DFT results

Task: estimate the GGA-PBEsol result for trigonal GaCdInF6 [P312, trigonal] (under biaxial strain of +1.2% in the (0001) plane).
Answer: mean atomic volume 17.0 Å³/atom

Task: estimate the GGA-PBEsol result for orthorhombic hafnium dioxide [Pca2_1, orthorhombic] (remark: without LO-TO splitting).
Answer: ω_max(Γ) 736 cm⁻¹
Measurements on HfO2 (P21/c) find a highest zone-centre phonon of 773 cm⁻¹ (Raman scattering).

Task: estimate the r²SCAN result for CaLa2VO6 [R-3].
Answer: formation enthalpy -3.33 eV/atom

Q: What does r²SCAN+D3(BJ) give for monoclinic PdPtSe4 [C2/m, monoclinic] (under biaxial strain of -0.75% in the (100) plane)?
A: The mean atomic volume is 20.2 Å³/atom.

Task: estimate the HSE result for monoclinic Sc2Ge2Te7 [C2/m, monoclinic].
Answer: calculated energy gap 0.00 eV

Task: estimate the GGA-PBEsol result for tetragonal InTi [P4/mmm, tetragonal].
Answer: density of states within about 0.2 eV of the Fermi energy 0.818 states/eV per atom, mean magnitude of the group velocity on the Fermi surface 3.616 10⁵ m/s, intraband plasma frequency ωp (isotropic average) 4.215 eV, in-plane Drude plasma frequency 4.527 eV, intraband plasma frequency ωp (E ∥ c) 3.509 eV and orientation-averaged ρλ product 11.45 10⁻¹⁶ Ω m²

Q: What does PBEsol+D3(BJ) give for LaCu2Al [R-3m]?
A: The density of states within about 0.2 eV of the Fermi energy is 0.694 states/eV per atom and the mean magnitude of the group velocity on the Fermi surface is 3.800 10⁵ m/s.

Task: estimate the revTPSS result for tetragonal Ag3CaSr2 [P4/mmm, tetragonal].
Answer: formation enthalpy -0.16 eV/atom